Calculated properties

Q: What does LDA give for tetragonal In5Au2 (No. 139) (8 GPa)?
A: The electronic density of states near the Fermi level (within about 0.2 eV) is 0.426 states/eV per atom.

Task: estimate the optB88-vdW result for B1 HfN (biaxial ε∥ = -2.4%, (001) plane).
Answer: electronic density of states near the Fermi level (within about 0.2 eV) 0.287 states/eV per atom, Fermi-surface average of vF 11.26 10⁵ m/s, E(ε) − E(0) 30.49 meV atom⁻¹ and average in-plane stress (tensile positive) -18.90 GPa

Task: estimate the PBE+SOC result for cubic HgSr (No. 221).
Answer: electronic density of states near the Fermi level (within about 0.2 eV) 0.658 states/eV per atom and Fermi-surface average of vF 5.311 10⁵ m/s

Task: estimate the PBEsol result for monoclinic Pd2Pt2GeSi3 (No. 6) (ε_[100] = -1.2%, uniaxial).
Answer: electronic density of states near the Fermi level (within about 0.2 eV) 0.258 states/eV per atom, E(ε) − E(0) 1.147 meV atom⁻¹ and longitudinal stress in uniaxial tension (+) or compression (−) -2.134 GPa

Q: What does SCAN give for cubic SnMn3N (No. 221) (lattice parameters set to Mn3GaN values)?
A: The electronic density of states near the Fermi level (within about 0.2 eV) is 1.044 states/eV per atom, the spin polarisation of the electronic states near the Fermi level is -50.54 % and the largest single-site spin moment (m_max) is 2.977 μ_B.
Experimentally, unstrained SnMn3N (T1 tetragonal (c/a > 1)) has an ordered moment of 3.5 μB (for Mn, Mn(III) site, approximate, preliminary data, neutron diffraction).

Q: What does rev-vdW-DF2 give for MoTaTe4 (P-6m2) (-2% biaxial strain in the (0001) plane)?
A: The electronic density of states near the Fermi level (within about 0.2 eV) is 0.642 states/eV per atom, the E(ε) − E(0) is 9.882 meV atom⁻¹ and the average in-plane stress (tensile positive) is -3.003 GPa.

Task: estimate the PBE+D3 result for monoclinic GeSi3C6 (No. 8).
Answer: electronic density of states near the Fermi level (within about 0.2 eV) 0.101 states/eV per atom

Task: estimate the PBE result for Mo.
Answer: electronic density of states near the Fermi level (within about 0.2 eV) 0.635 states/eV per atom, Fermi-surface average of vF 7.807 10⁵ m/s, direction-averaged ωp 8.533 eV and directionally averaged resistivity–mean free path product 6.095 10⁻¹⁶ Ω m²
Experimentally, it has a plasma energy of 5.78 eV (from infrared Drude fit, optical). Experimentally, Mo (Im-3m) has a product of resistivity and mean free path of 6.2 10⁻¹⁶ Ω m² (film, 295 K, by Fuchs' model, Fuchs-Sondheimer fit of resistivity against thickness).